ordered ZnS0.6Te0.4 [C2, No. 5]; DFT (r2SCAN); density 4.934 g/cm³; mean distance to the nearest neighbour 2.403 Å; lattice constant a 12.68 Å; lattice constant b 5.674 Å; lattice constant c 8.970 Å; β of the conventional cell 134.9 °
ZnBa [R-3m, No. 166]; hybrid DFT (HSE06) (remark: doubtful: it includes the strain energy of another functional's geometry); energy relative to the CsCl type structure -34.74 meV/atom
BaHOAt [C2/m, No. 12]; hybrid DFT (HSE06); highest zone-centre vibration of the computed cell 3810 cm⁻¹
AuNi2Si [P4/mmm, No. 123], on the lattice of Ni2AuGa; DFT (PBEsol) (remark: doubtful); density of states within about 0.2 eV of the Fermi level 0.785 states/eV per atom; largest spin moment on one atom 0.000 μB; Drude plasma energy (along c) 4.005 eV; resistivity times mean free path, ρλ (in the basal plane) 8.121 10⁻¹⁶ Ω m²; resistivity times mean free path, ρλ (along c) 12.20 10⁻¹⁶ Ω m²
GaPt2Zr2Sb [I-42d, No. 122]; DFT (PBEsol); hole mass (harmonic mean over directions) 0.610 m_e; shear modulus (Hill average) 63.32 GPa; Young's modulus (Hill average) 166.3 GPa; elastic constant C11 217.4 GPa; elastic constant C12 115.1 GPa
cubic antiperovskite Ca3SiO; DFT (PBEsol); volume 20.3 Å³ per atom [experiment: Ca3SiO (Pnma): volume 20.98 Å³/atom (diffraction)]
Al4Ga2PNAs4 [Cm, No. 8], +4.5% shear strain between [001] and [010]; DSH; calculated band gap 1.14 eV
BaCuGe2 [R-3m]; DFT (r2SCAN); resistivity at 300 K 30.1 μΩ cm
Sn3ZrO8 [Pmmm, No. 47]; rVV10 (remark: doubtful: it includes the strain energy of another functional's geometry); formation energy -2.27 eV per atom
ordered AlAs0.5Sb0.5 [R3m, No. 160], +2% uniaxial strain along [0001]; DFT (r2SCAN); mean transverse strain -0.392 %
Zn3Be2S2Te3 [R3m, No. 160]; PET-OMat-S (machine-learned potential); shear modulus (Hill average) 25.92 GPa; Young's modulus (Hill average) 67.08 GPa; elastic constant C11 85.97 GPa; elastic constant C12 40.83 GPa; elastic constant C13 29.82 GPa; elastic constant C33 116.7 GPa
ordered Ba0.5Ca0.5HN [I41md, No. 109]; DFT (r2SCAN); mean electron effective mass 0.34 electron masses
AlZn2 [C2/m, No. 12], on the lattice of Au2Al; HISS (remark: doubtful: it relaxed to a cell whose proportions differ from the given one's by over 8%); density of states within about 0.2 eV of the Fermi level 0.288 states/eV per atom
ordered CoNiAs0.25P0.75 [I4mm, No. 107]; r²SCAN+rVV10; energy of mixing from CoNiP and CoNiAs in the P4/nmm structure 8.414 meV/atom
TaTiHf2N [P4/mmm, No. 123]; SevenNet-0 (machine-learned potential); formation energy -0.64 eV per atom
RhB [Immm, No. 71]; DFT (PBEsol); resistivity at 300 K 36.9 μΩ cm
ilmenite-type MgGeO3 [R-3, No. 148], -3% biaxial strain in the (10-10) plane; DFT (PBEsol); lowest optical phonon at the zone centre (negative if imaginary) 204.5 cm⁻¹
Pb4PtPd3 [Pm, No. 6]; PET-MAD-S 1.6 (machine-learned potential); volume 21.3 Å³ per atom
dolomite (MgCaC2O6); DFT (PBEsol); lowest optical phonon at the zone centre (negative if imaginary) 148.9 cm⁻¹
MoVS2Se2 [P-6m2]; rVV10; formation energy -0.78 eV per atom
HgSiN2 [I-42d, No. 122]; DFT (PBEsol); formation energy -0.37 eV per atom
1T-PtTe2, -0.5% uniaxial strain along [11-20]; optB86b-vdW; volume 25.0 Å³ per atom [experiment: unstrained PtTe2 (P-3m1): volume 24.43 Å³/atom (diffraction)]
AlCuTi [Imma, No. 74]; hybrid DFT (HSE06); density of states within about 0.2 eV of the Fermi level 0.356 states/eV per atom; spin polarisation near the Fermi level 12.13 %; largest spin moment on one atom 1.200 μB
GaIn5P4As2 [P1, No. 1]; hybrid DFT (HSE06); calculated band gap 1.12 eV